Computed values

Task: estimate the DFT (r2SCAN) result for Ca6TaO8 (Fm-3m).
Answer: shear modulus 73 GPa and Young's modulus 179 GPa

Q: What does DFT (r2SCAN) give for Co47Ga16Sb (Fmm2) (remark: the magnetic order is undecided)?
A: The largest atomic moment is 2.19 μB, the magnetisation is 1.20 T, the size of the spin polarisation at Fermi level is 45 % and the lead of parallel spins over the best other order is 35 meV per magnetic atom.

Q: What does hybrid DFT (HSE06) give for HfMoN2 (P63/mmc)?
A: The magnetic moment is 0.2 μB per atom.

Task: estimate the DFT (r2SCAN) result for La3Ni6Al2 (Im-3m).
Answer: magnetic moment 0.1 μB per atom

Q: What does DFT (r2SCAN) give for ScP5 (P21/m)?
A: The holes' distance to the next band at their edge is 0.02 eV.

Q: What does r2SCAN+rVV10 give for Ti4C3 (C2/m)?
A: The shear modulus is 136 GPa and the Young's modulus is 335 GPa.

Task: estimate the r2SCAN+U+rVV10 result for the (111) facet of CoPt3O6 (Cmmm).
Answer: surface energy 2.1 J/m²

Task: estimate the DFT (r2SCAN) result for FeSi17N24 (Pm).
Answer: formation energy -1.2 eV per atom

Q: What does DFT (r2SCAN) give for TiGeO4 (Cmmm)?
A: The formation energy is -2.6 eV per atom.

Q: What does G0W0 from r2SCAN give for SrCaMgSi2O7 (P21) (start: r²SCAN)?
A: The least direct gap by G0W0 from r2SCAN is 8.12 eV and the excess of the least direct gap over the band gap by G0W0 from r2SCAN is 0.40 eV.

Task: estimate the r2SCAN+rVV10 result for the (010) facet of RhGa15Ge4Sb8Te4 (Cm).
Answer: surface energy 0.7 J/m²

Q: What does DFT (r2SCAN) give for β-Sn2P2O7 (P-1)?
A: The volume is 16 Å³ per atom.
Experiment gives Sn2P2O7 (P-1) a volume of 15.19 Å³/atom (293 K, diffraction).

Task: estimate the DFT (r2SCAN) result for LiB6 (Pm-3m).
Answer: formation energy 0.0 eV per atom

Task: estimate the DFT (PBEsol) result for Nb2BN (Cmcm).
Answer: magnetic moment 0.0 μB per atom

Q: What does r2SCAN+rVV10 give for KSbTe2 (R-3m)?
A: The volume is 35 Å³ per atom.

Q: What does hybrid DFT (HSE06) give for CaMoO4 (C2/m)?
A: The calculated least direct gap is 5.67 eV, the calculated band gap with spin-orbit coupling is 5.67 eV, the density is 3.28 g/cm³ and the energy above competing phases is 25 meV/atom.
When CaMoO4 (I41/a) is measured, the band gap is 4.76 eV (single crystal, optical absorption edge). When CaMoO4 (powellite, I41/a) is measured, the density is 4.23 g/cm³ (specific gravity of mineral). When CaMoO4 (tetragonal scheelite, I41/a) is measured, the band gap is 4.5 eV (single crystal, optical absorption).